Simulation summary

Formula; Space group; Case; Functional; Result; experiment
NiAs-type SnPt; -; +0.75% biaxial strain in the (11-20) plane; PBEsol; V/N 20.1 Å^3/atom; unstrained SnPt (P63/mmc): volume = 19.91 Å³/atom (diffraction)
AlAgMg2Te4; I-42m; -; BEEF-vdW; "directionally averaged hole effective mass (harmonic mean) 0.434 m_0; G_VRH 13.40 GPa; Hill Young's modulus EH 35.73 GPa; c11 47.31 GPa; c12 29.65 GPa"; -
TaSeS; P-3m1; -; r2SCAN+D3(BJ); "ρ 7.788 g/cm³; average distance from each atom to its closest neighbor 2.519 angstrom; lattice constant a 3.426 angstrom; c-axis lattice parameter 24.50 angstrom; average distance from the Ta site to its 6 nearest neighbors 2.529 angstrom"; -
Bi2TeO6; Aea2; -0.75% biaxial strain in the (001) plane; SevenNet-l3i5 (machine-learned potential); "elastic strain energy 1.046 meV per atom; half-trace of the in-plane stress tensor (compression negative) -1.592 GPa"; -